## CsHgSbSe$_{3}$ (Cmc2$_{1}$), biaxial ε$_{∥}$ = -1%, (100) plane
PBE0@PBE results
calculated direct band gap: 2.382 eV
measured: unstrained CsHgSbSe3 (Cmcm): band gap 1.6 eV (powder, diffuse reflectance)

## fcc nickel
DFT (LDA) results
elastic-constant Debye temperature T$_{D}$: 530.4 K
measured: Debye temperature 450 K (low-temperature value)

## ordered Ba$_{0.5}$Sr$_{0.5}$O (R$\bar{3}$m), shear strain of +1.5% between the [0001] and [11$\bar{2}$0] directions
PET-MAD-S 1.6 (machine-learned potential) results
E$_{strained}$ − E$_{unstrained}$: 0.734 meV per atom
shear stress τ: 0.795 GPa

## TaV$_{2}$Si$_{3}$C$_{6}$ (P3m1)
PET-MAD-S 1.6 (machine-learned potential) results
cell volume per atom: 11.3 A^3/atom